At the r²SCAN+rVV10 level, cadmium selenogallate (space group R3) shows a B0 of 35 GPa. In experiments on CdGa2Se4 (defect chalcopyrite, I-4), the bulk modulus is 42 GPa (high-pressure X-ray diffraction).
At the r2SCAN meta-GGA level, Tm₂TeO₆ (space group P321) shows a B0 of 146 GPa.
At the r²SCAN+U level, Ag₂Ni₂Mo₃O₁₂ (space group P2₁2₁2₁) shows a B0 of 63 GPa.
At the r2SCAN meta-GGA level, RhB₈ (space group P3̄m1) shows a B0 of 225 GPa.
At the r2SCAN meta-GGA level, Ac4GeSe3 (space group I4/mmm) shows a B0 of 62 GPa.
At the r²SCAN+rVV10 level, lithium nitrate (space group P4₃32) shows a B0 of 15 GPa. In experiments on LiNO3 (R-3c), the bulk modulus is 40 GPa.
According to r2SCAN meta-GGA, Ti₈Co₁₅Si₈ (space group F4̄3m) has a B0 of 212 GPa.
At the DFT (PBEsol) level, MoPt3 (space group C2/m) shows a B0 of 300 GPa.
At the r²SCAN+rVV10 level, In2Se3 (space group I41/amd) shows a B0 of 48 GPa. Experiment gives In2Se3 (beta' (monoclinic, layered), C2/m) a bulk modulus of 41.7 GPa (powder, synchrotron XRD in diamond anvil cell).
At the r²SCAN+rVV10 level, In₂GeI₈ (space group C2/m) shows a B0 of 10 GPa.
At the r²SCAN+rVV10 level, GdIn₁₇As₆Se₃₆ (space group P1) shows a B0 of 29 GPa.
At the r²SCAN+U level, magnesium orthovanadate (space group P4₃32) shows a B0 of 116 GPa.
According to r²SCAN+U, Mg₃MnO₄ (space group Cmmm) has a B0 of 165 GPa.
According to r2SCAN meta-GGA, Hf2ZrN2 (space group R-3m) has a B0 of 217 GPa.
According to r2SCAN meta-GGA, In₄Se₅S (space group Imm2) has a B0 of 50 GPa.
According to r2SCAN meta-GGA, Sc4GeN3 (space group P63/mmc) has a B0 of 162 GPa.
According to r2SCAN meta-GGA, TbNiIn (space group P6̄2m) has a B0 of 93 GPa.
According to r²SCAN+rVV10, Zn₈B₁₂O₂₅ (space group Cm) has a B0 of 155 GPa.
According to r²SCAN+rVV10, NaLiMgSn₂Se₄ (space group R3m) has a B0 of 40 GPa.
At the r2SCAN meta-GGA level, Lu₇NbSn₁₆ (space group P1̄) shows a B0 of 70 GPa.
According to r²SCAN+rVV10, RbAu(OH)₄ (space group I222) has a B0 of 37 GPa.
At the DFT (PBEsol) level, emplectite (BiCuS₂) shows a B0 of 62 GPa.
At the r2SCAN meta-GGA level, SrCa₃Cu₄N₄ (space group Imm2) shows a B0 of 80 GPa.
At the r2SCAN meta-GGA level, silver metaantimonate (space group R3̄c) shows a B0 of 179 GPa.
According to r2SCAN meta-GGA, MnNiSi (space group Pnma) has a B0 of 156 GPa.
At the r2SCAN meta-GGA level, LaPd₅Hg₂ (space group I4/mmm) shows a B0 of 119 GPa.
According to r²SCAN+rVV10, SrZn₄Se₅ (space group P2₁3) has a B0 of 52 GPa.
According to r2SCAN meta-GGA, Cu₆PtO₈ (space group Immm) has a B0 of 133 GPa.
According to r2SCAN meta-GGA, AgAl₂F₇ (space group P1̄) has a B0 of 69 GPa.
At the r²SCAN+rVV10 level, MoGaAl (space group Cmcm) shows a B0 of 164 GPa.
At the r²SCAN+U level, NiMnO₂ (space group R3̄m) shows a B0 of 185 GPa.
According to r²SCAN+rVV10, Hg₃CdSn₄(BO₃)₈ (space group R3̄) has a B0 of 152 GPa.